First-principles data

HSE06 gives CsNa$_2$Au$_3$Bi$_2$ in P$\bar{3}$m1, #164 a computed E$_g$ of 0.4 eV.

r²SCAN gives RhVO$_4$ in Cmcm, #63 a computed E$_g$ of 0.8 eV.

HSE06 gives RuB$_2$P$_6$ in P1, #1 a computed E$_g$ of 2.0 eV.

r²SCAN predicts that SrP$_2$N$_4$ in Ima2, #46 has a computed E$_g$ of 4.0 eV.

GW (G0W0 from r2SCAN) predicts that NaBF$_4$ in P2$_1$2$_1$2$_1$, #19 has a computed E$_g$ of 13.9 eV.

HSE06 gives alpha-SnS in Pnma a computed E$_g$ of 1.2 eV. As measured, it has a band gap of 1.08 eV (300 K, optical absorption).

HSE06 predicts that orthorhombic InS has a computed E$_g$ of 1.8 eV. As measured, it has a band gap of 1.9 eV (single crystal, 300 K, optical measurements).

HSE06 predicts that half-Heusler TiCoSb has a computed E$_g$ of 1.4 eV.

r²SCAN gives Na$_3$Fe$_4$O$_8$ in C2/m, #12 a computed E$_g$ of 0.1 eV.

HSE06 gives Cs$_2$CaSi$_4$ in Cmcm, #63 a computed E$_g$ of 1.8 eV.

HSE06 predicts that Be$_2$ReN$_3$ in P6$_3$/mmc, #194 has a computed E$_g$ of 1.2 eV.

r²SCAN predicts that ThNi$_2$Pt$_3$ in Imm2, #44 has a computed E$_g$ of 0.0 eV.

r2SCAN+rVV10 gives K$_2$LiAs$_3$Te$_3$O$_{18}$ in P321, #150 a computed E$_g$ of 3.7 eV.

HSE06 predicts that Li$_3$Sc$_2$P$_3$ in R$\bar{3}$m, #166 has a computed E$_g$ of 0.0 eV.

HSE06 gives Cs$_2$NaLaAs$_2$ in Ibam, #72 a computed E$_g$ of 1.8 eV.

r²SCAN predicts that CaB$_2$ in P6/mmm, #191 has a computed E$_g$ of 0.0 eV.

GW (G0W0 from r2SCAN) predicts that Li3AlTiO5 in Pna21 (start: r²SCAN) has a computed E$_g$ of 7.9 eV.

HSE06 gives AuAlSiTe$_4$ in C2, #5 a computed E$_g$ of 1.0 eV.

r2SCAN+U predicts that Cd$_3$Cr$_2$O$_6$ in C2/m, #12 has a computed E$_g$ of 1.4 eV.

HSE06 gives rhombohedral CsGeBr$_3$ a computed E$_g$ of 1.9 eV.

HSE06 gives Li$_2$SiF$_6$ in P$\bar{3}$1m, #162 a computed E$_g$ of 11.1 eV.

HSE06 gives vacancy-ordered double perovskite Rb$_2$PdBr$_6$ in Fm$\bar{3}$m, #225 a computed E$_g$ of 1.3 eV.

PBE gives K$_4$CdAs$_2$ in R$\bar{3}$m, #166 a computed E$_g$ of 0.6 eV.

HSE06 predicts that Fr2BiNpO6 in Fm-3m has a computed E$_g$ of 2.6 eV.